MnLi₂S₃ (C2/m)
functional: r2SCAN meta-GGA
largest site-resolved magnetic moment: 2.99 Bohr magnetons
saturation magnetic polarisation J_s: 0.00 T
magnetic energy difference ΔE = E_other − E_FM (lowest-energy other order): -3.3 meV per magnetic atom

VGaO₃ (R3c)
functional: r2SCAN+U
ΔE_f: -2.31 eV/atom

NiTl₂SbO₅ (P1)
functional: the learned potential PET-OMATPES, at its own relaxed structure and not DFT's
volume after relaxation with a machine learning potential: 16.08 Å³/atom
MLIP formation energy (MLIP-relaxed structures): -1.149 eV/atom
energy relative to competing phases from a machine-learning potential at its own optimized geometries: 57 meV/atom

Ti₂NaSbO₆ (P4mm)
functional: r2SCAN+U
crystal density: 4.36 g/cm^3
energy above the convex hull of competing phases: 45 meV/atom

Mn2VO4 (I41/amd)
functional: r2SCAN+U
remark: the magnetic order is undecided
largest site-resolved magnetic moment: 4.19 Bohr magnetons
saturation magnetic polarisation J_s: 0.15 T
magnetic energy difference ΔE = E_other − E_FM (lowest-energy other order): -18 meV per magnetic atom

VMnBr₆ (C2)
functional: r2SCAN+U+rVV10
volume: 27.8 Å³/atom

SnRhK (P2₁3)
functional: r2SCAN meta-GGA
ΔE_f: -0.09 eV/atom

NaCl-type CsF
functional: GGA-PBE
volume: 28.6 Å³/atom
measured: volume = 27.11 Å³/atom (diffraction)

LiCoF4 (Pnc2), element: Co
functional: PBEsol+U+V
mean linear-response U: 5.66 eV
mean extended Hubbard parameter V for metal–ligand pairs (linear response): 1.05 eV
PBEsol+U+V d-orbital weight at the VBM: 18 %

β-Mg₃Sb₂
functional: r2SCAN+rVV10
magnetization M: 0.00 μB/atom

CaTa3C4 (R-3m)
functional: r2SCAN meta-GGA
ΔE_f: -0.49 eV/atom

NaCl (Cmcm)
functional: r2SCAN meta-GGA
crystal density: 2.07 g/cm^3
energy above the convex hull of competing phases: 77 meV/atom
cohesive energy per atom: 3.21 eV/atom
measured: NaCl (Fm-3m): cohesive energy = 153 kcal/mol; NaCl (face-centred cubic, Fm-3m): density = 2.16 g/cm³

PtKCs (Pnma)
functional: r2SCAN meta-GGA
magnetization M: 0.00 μB/atom

UNiBa₂O₆ (Fm3̄m)
functional: r2SCAN+U
volume: 14.6 Å³/atom

Bi₂MnNa₂ (Ibam)
functional: r2SCAN meta-GGA
magnetization M: 0.60 μB/atom

cubic perovskite Rh₃YB
functional: r2SCAN meta-GGA
ΔE_f: -0.83 eV/atom

matlockite-type BiOBr
functional: HSEsol
volume: 21.0 Å³/atom
measured: volume = 20.64 Å³/atom (diffraction)

Lu₂C₃N₆ (R32)
functional: GGA-PBE
ΔE_f: -0.72 eV/atom

BaNi₂P₂O₈ (R3̄)
functional: r2SCAN meta-GGA
crystal density: 4.75 g/cm^3
energy above the convex hull of competing phases: -44 meV/atom
cohesive energy per atom: 5.49 eV/atom

Fe₄Sr₅O₁₀ (I4/mmm)
functional: r2SCAN+U
crystal density: 5.17 g/cm^3
energy above the convex hull of competing phases: 15 meV/atom

2H-CuYO₂ (P6₃/mmc)
functional: DD-r2SCANH with spin-orbit coupling
smallest vertical gap relative to the band gap E_g, both from DD-r2SCANH: 0.11 eV

HgCsBrCl₂ (P4/mmm)
functional: r2SCAN+rVV10
ΔE_f: -1.38 eV/atom

RuK₂Cl₆ (Fm3̄m)
functional: GGA-PBE
crystal density: 2.64 g/cm^3
energy above the convex hull of competing phases: -63 meV/atom
cohesive energy per atom: 3.15 eV/atom
density of states at the Fermi energy: 0.86 per eV per atom
measured: density = 2.782 g/cm³

thortveitite-type Mg₂As₂O₇
functional: r2SCAN meta-GGA
ΔE_f: -2.05 eV/atom